Computed values

compound & symmetry & system & theory & remark & result & experiment \\
\hline
Co4 In1 Pd5 & P4/mmm & - & r²SCAN & - & lowest zone-centre optic mode frequency (negative when imaginary) 53.07 1/cm & - \\
Ag3 Au1 Ca1 In2 Mg1 & R$\bar{3}$m & - & GGA-PBEsol & doubtful: the cells may differ in a second way, such as a distortion that only some of them made, so their differences needn't come from the stated change & configurational energy (Cm ordering taken as zero) -1.781 meV/atom & - \\
C3 Si5 & P$\bar{4}$m2 & at 1.5 GPa & r²SCAN & - & volume per atom 11.9 Å³ per atom & - \\
Ga1 Pt4 Sc5 & P4/mmm & - & MS-B86bl & - & enthalpy of formation -1.13 eV per atom & - \\
NaMgSbCl6 & P312 & - & GGA-PBEsol & - & elastic stiffness c33 22.51 GPa; elastic stiffness c44 7.59 GPa; ν$_{VRH}$ 0.315; longitudinal sound velocity v$_l$ (polycrystalline) 3.439 km s⁻¹; transverse sound velocity v$_t$ of the polycrystalline aggregate 1.787 km s⁻¹; Debye characteristic temperature from elastic data 201.9 K & - \\
Co1 Ti4 Zr1 & P4/mmm & - & r²SCAN+rVV10 & - & electronic DOS in a window of about ±0.2 eV centered on the Fermi energy 0.937 states/eV per atom; spin polarization near E$_F$ -3.31 %; largest atomic spin magnetic moment 1.178 μ_B & - \\
F2 Mn1 S6 & C2/m & spins ferromagnetic & LDA & - & magnetization M 0.56 μB per atom & - \\
F6 Tl1 V1 & R$\bar{3}$ & on the lattice of TlCrF6 & HISS & - & computed minimum vertical band gap 3.442 eV & - \\
BaMgIn3 & I-4m2 & +1.5% uniaxial strain along [100], other dimensions held & r²SCAN & - & electronic DOS in a window of about ±0.2 eV centered on the Fermi energy 0.318 states/eV per atom & - \\
cubic perovskite NaNbO$_3$ & - & at 8 GPa & r²SCAN+D3(BJ) & - & volume per atom 11.8 Å³ per atom & NaNbO3 (Pm-3m) at ambient pressure: volume = 12.24 Å³/atom (diffraction) \\
ZnSnCl6 & P3 & - & HSE & - & density ρ 3.232 g/cm^3; avg. NN distance r$_{NN}$ 2.384 Å; lattice parameter a 6.342 Å; unit-cell parameter c 17.56 Å & - \\
Ba2 S5 Sn1 Sr2 & P1 & - & GGA-PBEsol & - & volume per atom 28.3 Å³ per atom & - \\
ZrCrIr6 & P4/mmm & on the lattice of TaCrIr6 & PBEsol+DMFT & - & long-time d-shell moment in the paramagnet (maximum over sites) 0.756 μ_B; largest instantaneous d-electron local moment 2.197 μ_B; m*/m$_{band}$ 1.277 & - \\
Hf3ZrC2S2 & P3m1 & - & GGA-PBEsol & - & electronic DOS in a window of about ±0.4 eV centered on the Fermi energy 0.199 states/eV per atom & - \\
As1 P1 Zn1 & R3m & - & LDA & doubtful: it includes the strain energy of another functional's geometry & enthalpy of formation 0.17 eV per atom & - \\
Ag5 In2 Sn1 & I4/mmm & - & GGA-PBEsol & - & electronic DOS in a window of about ±0.2 eV centered on the Fermi energy 0.307 states/eV per atom & - \\
Li1 Os1 Sn1 V1 & F$\bar{4}$3m & - & GGA-PBEsol & - & Hill shear modulus 62.30 GPa; E$_{VRH}$ 167.1 GPa; elastic stiffness c11 236.0 GPa; elastic stiffness c12 144.3 GPa; elastic stiffness c44 76.52 GPa; ν$_{VRH}$ 0.341 & - \\
Ac2 H4 Se1 & R$\bar{3}$m & - & GGA-PBEsol & - & volume per atom 16.7 Å³ per atom & - \\
Be1 Cu1 Hg1 Se3 & Imm2 & - & PET-OMat-S (machine-learned potential) & without LO-TO splitting & ω$_{max}$(Γ) 473 1/cm & - \\
Nb1 O4 Zr1 & R$\bar{3}$m & -1% uniaxial strain along [0001] & GGA-PBEsol & - & volume per atom 10.4 Å³ per atom & - \\
In3 Pt7 & C2/m & -1.6% uniaxial strain along [010] & AM05 & - & electronic DOS in a window of about ±0.2 eV centered on the Fermi energy 0.543 states/eV per atom & - \\
As1 Au1 Sr1 & P$\bar{6}$m2 & at 0.5 GPa & GGA-PBEsol & - & volume per atom 24.0 Å³ per atom & - \\
Al1 Ca1 Ir1 Zr1 & F$\bar{4}$3m & - & r²SCAN & - & Hill shear modulus 49.72 GPa; E$_{VRH}$ 132.0 GPa; elastic stiffness c11 192.2 GPa; elastic stiffness c12 94.84 GPa; elastic stiffness c44 50.45 GPa & - \\
Pt2 Sc1 Zn2 & P4/mmm & - & MACE-MPA-0 (machine-learned potential) & - & enthalpy of formation -0.70 eV per atom & - \\